First-principles data

| crystal | space group | case | experimental value | method | result |
|---|---|---|---|---|---|
| SrBi2HfO6 | R3, No. 146 | - | - | HSE12 | theoretical minimum direct band gap 4.743 eV |
| Ga3TeSe2 | Cm, No. 8 | +1% biaxial strain in the (001) plane, other dimensions held | - | DFT-LDA | theoretical minimum direct band gap 0.536 eV |
| Sc2GaN3 | Immm | -1.2% biaxial strain in the (001) plane | - | B3LYP | theoretical minimum direct band gap 3.111 eV |
| Li2MgC2O6 | R-3m, No. 166 | - | - | PBEsol0 | theoretical minimum direct band gap 5.976 eV |
| NaRhS2 | P-3m1, No. 164 | +1% uniaxial strain along [11-20] | - | PBE0 | theoretical minimum direct band gap 2.950 eV |
| ScInPbI6 | P312, No. 149 | - | - | HSE | theoretical minimum direct band gap 3.088 eV |
| ilmenite-type magnesium metagermanate | - | +1.5% biaxial strain in the (10-10) plane | unstrained MgGeO3 (Pbca): optical gap = 5.68 eV (polycrystal, 295 K, diffuse reflectance) | HSE | theoretical minimum direct band gap 5.892 eV; strain energy Es 4.752 meV per atom; ⟨σ∥⟩ (tension positive) 5.133 GPa |
| Cd2SnGeAs4 | I-4 | - | - | TASK | theoretical minimum direct band gap 0.447 eV |